First-principles data

When Nb<sub>4</sub>GaS<sub>8</sub> in F-43m (at 2 GPa) is calculated with r2SCAN meta-GGA, the volume is 19 Å³ per atom. Measurements on Nb4GaS8 (F-43m) at ambient pressure find a volume of 19.14 Å³/atom (293 K, diffraction).